With r²SCANh, we obtain for β-PbF2 a cell volume per atom of 17.2 Å³ per atom. When it is measured, the volume is 17.38 Å³/atom (diffraction). With PBEsol, we obtain for Nb2C (space group No. 62) a cell volume per atom of 13.8 Å³ per atom. Calculations on vulcanite CuTe with SCAN yield a cell volume per atom of 23.2 Å³ per atom. As measured, it has a volume of 22.45 Å³/atom (diffraction). With r²SCAN+rVV10, we obtain for PbBi2S4 (space group Pnma) a cell volume per atom of 25.0 Å³ per atom. As measured, it has a volume of 25.19 Å³/atom (diffraction). With PET-MAD (a learned potential that was trained on r²SCAN), at its own relaxed structure and not DFT's, we obtain for α-quartz GeO2 a cell volume per atom of 13.7 Å³ per atom. In the lab, it shows a volume of 13.53 Å³/atom (diffraction). Calculations on berthierite (FeSb2S4) with PBE0 yield a cell volume per atom of 23.0 Å³ per atom. Experimentally, FeSb2S4 (Pnma) has a volume of 21.65 Å³/atom (diffraction). With PBE+D3, we obtain for Ta2Mn3O8 (space group No. 88) (remark: D3 may have made this false) a cell volume per atom of 11.9 Å³ per atom. Experimentally, it has a volume of 11.81 Å³/atom (100 K, diffraction). Calculations on KSbSe2 (space group P-1) with HSE06 yield a cell volume per atom of 33.8 Å³ per atom. As measured, it has a volume of 30.48 Å³/atom (diffraction).